[r2SCAN] Y2InGe2 (P4/mbm, tetragonal): bulk modulus B = 74 GPa
[optB86b-vdW] MgGa2SiN4 (I-42m): ΔHf = -0.93 eV atom⁻¹
[r2SCAN] Sr7PdRh8Te8O48 (C2): calculated energy band gap = 0.43 eV
[the study of adsorption in the RPA (on RPBE's orbitals and r2SCAN's structures)] MgCN2 (R-3m, rhombohedral), (01-12)-oriented surface, sites: 1: E_ads(H) from the RPA = 1.83 eV
[r2SCAN] LiAuS (Fddd, orthorhombic): shear elastic modulus = 13 GPa, modulus of elasticity in tension = 35 GPa
[r2SCAN] Mo3Al2Si4 (C2, monoclinic): ΔHf = -0.44 eV atom⁻¹
[r2SCAN] Cd2GeP4 (Pnma, orthorhombic), (100)-oriented surface: surface energy σ = 0.60 J m⁻²
[r2SCAN] MnAl2Si (P4_2/mnm, tetragonal), (111)-oriented surface, spin-unpolarized: surface energy σ = 1.66 J m⁻²
[r2SCAN+rVV10] NaSbP2S6 (P2_1, monoclinic): shear elastic modulus = 12 GPa, modulus of elasticity in tension = 31 GPa
[r2SCAN] BaCu2GeS4 (P3_121, trigonal): volume = 21.6 A^3/atom; vs expt.: BaCu2GeS4 (P31): volume = 21.65 Å³/atom (diffraction)
[r2SCAN] Ir3S8 (R-3, rhombohedral): bulk modulus B = 124 GPa
[BEEF-vdW, on RPBE's structures] Mn3Fe (Pmmm, orthorhombic), (110)-oriented surface (remark: relaxed again into space group P4/mmm): adsorption energy ΔE_O calculated with the BEEF-vdW functional = -1.24 eV
[PBEsol] alpha2-Ti3Al: bulk modulus B = 122 GPa; vs expt.: bulk modulus = 113 GPa
[r2SCAN+rVV10] ZnSbO2Cl (P2_1/m, monoclinic): density = 5.23 g/cm^3, formation energy with respect to competing phases = 13 meV atom⁻¹, cohesion energy = 3.76 eV atom⁻¹
[r2SCAN] BaGa2O4 (P6_3, hexagonal): calculated energy band gap = 3.76 eV
[r2SCAN] CuAs (P6_3/mmc, hexagonal): magnetization M = 0.00 Bohr magnetons per atom